DFT results

r²SCAN gives rhombohedral sodium azide (R-3m) (+0.8% biaxial strain in the (0001) plane) a volume of 14.4 Å³ per atom.

PBEsol gives tetragonal Al3Sb2As (I-4m2) a volume of 27.1 Å³ per atom.

PET-OMat-S+D3(BJ) (machine-learned potential) gives zinc-blende ZnSe (F-43m) a volume of 22.7 Å³ per atom. In the lab, it shows a volume of 22.76 Å³/atom (diffraction).

PBEsol predicts that trigonal Hf2CP (P-3m1) has a volume of 14.8 Å³ per atom.

PET-MAD-S 1.6 (machine-learned potential) predicts that hexagonal niobium dicarbide (P6/mmm) (remark: doubtful: it relaxed to a cell whose proportions differ from the given one's by over 8%) has a volume of 8.6 Å³ per atom.

PBEsol predicts that hexagonal LiPt (P-6m2) has a volume of 13.5 Å³ per atom. In experiments on it, the volume is 13.62 Å³/atom (diffraction).

rigid-ion Morse (force field) gives geikielite (magnesium metatitanate) (R-3) (at 7.5 GPa) a volume of 10.1 Å³ per atom. In the lab, MgTiO3 (R-3) at ambient pressure shows a volume of 10.26 Å³/atom (diffraction).

PBE predicts that trigonal MoW2 (P-3m1) has a volume of 16.1 Å³ per atom.

vdW-DF-cx gives zinc-blende CdSe (F-43m) (+2.4% biaxial strain in the (001) plane) a volume of 29.1 Å³ per atom. In experiments on unstrained CdSe (P63mc), the volume is 28.05 Å³/atom (diffraction).

PBEsol predicts that cubic AuAgLi2 (Fm-3m) has a volume of 14.6 Å³ per atom.

PBEsol predicts that ZnSiN2 (R-3m) (-1% biaxial strain in the (11-20) plane) has a volume of 8.4 Å³ per atom.

PBEsol gives tetragonal BaPbSe2 (P4/mmm) a volume of 32.0 Å³ per atom.

r²SCAN gives halite (table salt) a volume of 21.9 Å³ per atom. Measurements on NaCl (Fm-3m) find a volume of 22.19 Å³/atom (diffraction).

SevenNet-l3i5 (machine-learned potential) predicts that tetragonal ZrTiN (P4/nmm) has a volume of 14.4 Å³ per atom.

PBEsol gives tetragonal Ge2SiC (P-4m2) (+3% biaxial strain in the (001) plane) a volume of 16.9 Å³ per atom.

MS2 predicts that trigonal Pd2Cd3 (P-3m1) has a volume of 19.4 Å³ per atom.